* Mg2RhPb [Fm-3m]: DFT (r2SCAN) magnetic moment 0.00 μ_B/atom
* La3YO6 [Pm]: DFT (r2SCAN) magnetic moment 0.00 μ_B/atom
* Ni2SnSb3As2 [P-1]: DFT (r2SCAN) crystallographic density Dx 7.11 g/cm³, ΔE vs. competing phases 54 meV atom⁻¹, cohesive energy per atom 3.37 eV atom⁻¹, DOS(EF) 0.32 per eV per atom
* BiNa5O5 [C2/m]: DFT (r2SCAN) formation energy from the elements -1.51 eV atom⁻¹
* CuMnNa2O4 [C2/m]: r2SCAN+U crystallographic density Dx 4.65 g/cm³, ΔE vs. competing phases 5 meV atom⁻¹
* FeO4V [P-421m]: PBE+U formation energy from the elements -1.97 eV atom⁻¹; vs experiment: FeO4V (P-1): formation enthalpy -277.72 kcal/mol, or -2.0072 eV/atom (298 K)
* Rb2NaLuF6 [Fm-3m]: r2SCAN+rVV10 crystallographic density Dx 4.87 g/cm³, ΔE vs. competing phases -10 meV atom⁻¹, cohesive energy per atom 4.86 eV atom⁻¹
* Cr3O4 [P-1]: r2SCAN+U maximum local magnetic moment 3.01 μB, magnetization 0.00 T, FM stabilisation energy against the most favourable competing order -109 meV per magnetic atom
* K2Ga2Te3 [C2/m]: r2SCAN+rVV10 magnetic moment 0.00 μ_B/atom
* C3Ce2N6 [C2/m]: r2SCAN+rVV10 maximum local magnetic moment 0.94 μB
* BaFeCoGe2 [P4/nmm]: DFT (r2SCAN) magnetic moment 0.00 μ_B/atom
* ordered NiGe0.5Si0.5 [P21/m]: DFT (r2SCAN) crystallographic density Dx 7.19 g/cm³, ΔE vs. competing phases 33 meV atom⁻¹, cohesive energy per atom 4.83 eV atom⁻¹, DOS(EF) 0.27 per eV per atom
* YAu5 [F-43m]: DFT (r2SCAN) crystallographic density Dx 15.28 g/cm³, ΔE vs. competing phases 47 meV atom⁻¹, cohesive energy per atom 4.01 eV atom⁻¹, DOS(EF) 0.49 per eV per atom
* sinoite (N2OSi2): DFT (r2SCAN) V/N 11.9 Å³ per atom; vs experiment: volume 11.81 Å³/atom (diffraction)
* Sc(CN2)Cl [Pmma]: DFT (r2SCAN) modulus of elasticity in shear 26 GPa, Young's modulus 62 GPa
* CsGdTe3Zn [Cmcm]: DFT (r2SCAN) V/N 37.4 Å³ per atom; vs experiment: volume 35.98 Å³/atom (153 K, diffraction)
* B4ScW [Pmmm]: DFT (r2SCAN) bulk modulus B0 266 GPa
* Sillén-type BaBiO2Br [Cmcm]: r2SCAN+rVV10 crystallographic density Dx 6.71 g/cm³, cohesive energy per atom 4.58 eV atom⁻¹
* Fe5NiO8 [C2/m]: r2SCAN+U V/N 10.6 Å³ per atom
* Bi2F7Rb [Cmm2]: DFT (r2SCAN) V/N 18.0 Å³ per atom
* BrF5Pb3 [Pmn21]: DFT-PBE formation energy from the elements -2.10 eV atom⁻¹
* Mn3Co4Ga [P4/mmm]: DFT (r2SCAN) maximum local magnetic moment 3.07 μB, magnetization 1.54 T, magnitude of the spin polarisation of the Fermi-level density of states 79 %, FM stabilisation energy against the most favourable competing order 26 meV per magnetic atom
* Cs2F6FeNa [Fm-3m]: r2SCAN+U computed band gap Eg 3.98 eV
* AgMgTb [P-62m]: DFT-PBE V/N 23.9 Å³ per atom